First-principles data

CrPd9Ag2 in P4/mmm, spins ferromagnetic; vdW-DF-cx (remark: doubtful: it includes the strain energy of another functional's geometry); ΔH_f -0.03 eV/atom
rhombohedral AuRb2Cs3SbAs in R3m, rhombohedral; PBEsol+D3 (remark: doubtful: it includes the strain energy of another functional's geometry); ΔH_f -0.43 eV/atom
orthorhombic Ag4Cu in Immm, orthorhombic; SevenNet-l3i5 (machine-learned potential); ΔH_f 0.06 eV/atom
orthorhombic Ta5Zr3N8 in Amm2, orthorhombic; DFT (PBEsol); ΔH_f -1.46 eV/atom
tetragonal PdCaCl4 in I4/mcm, tetragonal; AM05; ΔH_f -1.46 eV/atom
orthorhombic CTe2 in Pnma, orthorhombic; r²SCAN+rVV10; ΔH_f 1.14 eV/atom
tetragonal InCuSb in I4mm, tetragonal; DFT (PBEsol); ΔH_f 0.15 eV/atom
hexagonal SnAg3 in P63/mmc, hexagonal; DFT (PBEsol); ΔH_f -0.05 eV/atom [lab value: SnAg3 (Pmmn): formation enthalpy -18.8 kJ/mol (extrapolated from measurements at 327 to 427 K, at 298 K, by electromotive force measurements)]
FeAu9Zn2 in P4/mmm; r2SCAN meta-GGA (remark: doubtful: it includes the strain energy of another functional's geometry); ΔH_f -0.04 eV/atom
orthorhombic ordered Mg0.4Hg0.6S0.8Se0.2 in Imm2, orthorhombic; DFT (PBEsol); ΔH_f -0.64 eV/atom
rhombohedral B2Al3N3P2 in R3m, rhombohedral; MS0; ΔH_f -0.58 eV/atom
monoclinic SnMgLi2S4 in Pc, monoclinic; r²SCAN+rVV10; ΔH_f -1.27 eV/atom
orthorhombic ordered Mg0.2Hg0.2Zn0.6Se in Imm2, orthorhombic; rSCAN (remark: doubtful: it includes the strain energy of another functional's geometry); ΔH_f -0.83 eV/atom
trigonal ordered GaTe0.25Se0.5S0.25 in P3m1, trigonal; PBEsol+D3(BJ) (remark: doubtful: it includes the strain energy of another functional's geometry); ΔH_f -0.50 eV/atom
orthorhombic USb2 in Pnma, orthorhombic; DFT-LDA (remark: doubtful: it includes the strain energy of another functional's geometry); ΔH_f -0.11 eV/atom [lab value: USb2 (P4/nmm): formation enthalpy -176 kJ/mol (298 K)]
cubic MnK2I6 in Fm-3m, cubic; vdW-DF2 (remark: doubtful: it includes the strain energy of another functional's geometry); ΔH_f -1.28 eV/atom
cubic Pt6V2B in Fm-3m, cubic; DFT-LDA (remark: doubtful: it includes the strain energy of another functional's geometry); ΔH_f -0.24 eV/atom
orthorhombic ordered PbHgS1.5Te0.5 in Pmmm, orthorhombic; DFT (PBEsol); ΔH_f -0.24 eV/atom
Pt4CoAl5 in P4/mmm; r2SCAN meta-GGA (remark: doubtful: it includes the strain energy of another functional's geometry); ΔH_f -0.91 eV/atom
Ga5N2PAs2 in R3m; r2SCAN meta-GGA; ΔH_f -0.24 eV/atom
Fe2Co2Ni5 in C2/m; BEEF-vdW (remark: doubtful: it includes the strain energy of another functional's geometry); ΔH_f -0.01 eV/atom
hexagonal ordered YHf0.5Zr0.5Zn6 in P-6m2, hexagonal; OFR2 (remark: doubtful: it includes the strain energy of another functional's geometry); ΔH_f -0.28 eV/atom
rhombohedral AlIn6N3As4 in R3m, rhombohedral; DFT (PBEsol); ΔH_f 0.14 eV/atom
hexagonal PbNi2Y in P63/mmc, hexagonal; DFT (PBEsol); ΔH_f -0.34 eV/atom